Simulation summary

We ran r2SCAN on monoclinic Ag₄Hg₄V₃O₁₂(AsO₄) in Pm and found that its shear modulus μ is 15 GPa and its modulus of elasticity is 39 GPa. When hexagonal Ac₅AsP₄ in P6₃/mmc is calculated with r2SCAN+rVV10, the volume is 31.6 A^3/atom. When tetragonal MgMnSi in P4/nmm is calculated with r2SCAN, the ρ_calc is 3.56 g cm⁻³, the decomposition energy (negative if stable) is 33 meV/atom, the cohesive energy per atom is 3.45 eV per atom and the electronic DOS g(EF) is 0.39 per eV per atom. We ran r2SCAN on Ta2Co2GaAs in I-42d and found that its ΔEf is -0.46 eV per atom. When cubic CePmN₂ in Fd3̄m is calculated with r2SCAN (remark: 4f moments left out; the magnetic order is undecided), the largest atomic magnetic moment is 0.47 Bohr magnetons, the magnetic polarization J is 0.10 T, the Fermi-level spin polarization magnitude is 62 % and the FM stabilisation energy against the most favourable competing order is 4 meV per magnetic atom. When tetragonal CsNa₂Ba₂H₅Br₂ in I4/mmm is calculated with HSE06, the calculated electronic band gap is 4.35 eV. Measurements on NaMgAs (P4/nmm) find a volume of 23.26 Å³/atom (diffraction). When tetragonal NaMgAs in P4/nmm is calculated with r2SCAN, the volume is 22.9 A^3/atom. We ran r2SCAN on the (101̄) facet of triclinic Ca₈Ti₇TcO₂₄ in P1̄ and found that its surface formation energy is 1.29 J/m2. We ran r2SCAN+rVV10 on the (001) facet of monoclinic KPtVO₄ in C2/m (remark: may be polar) and found that its surface formation energy is 0.89 J/m2. We ran r2SCAN+rVV10 on rhombohedral Ac₂TeSe in R3̄m and found that its specific surface energy of the easiest face in its most favourable termination is 0.64 J/m2 and its Φ (lowest-energy face, lowest-energy termination) is 2.38 eV. We ran r2SCAN+rVV10 on CdTe3 in P-3m1 and found that its ρ_calc is 6.09 g cm⁻³, its decomposition energy (negative if stable) is 249 meV/atom, its cohesive energy per atom is 2.22 eV per atom and its electronic DOS g(EF) is 0.84 per eV per atom. When the (11̄0) facet of triclinic (C₃AsN₃F₈)₃(C₃AsN₃IF₇) in P1 is calculated with r2SCAN+rVV10, the surface formation energy is 0.14 J/m2.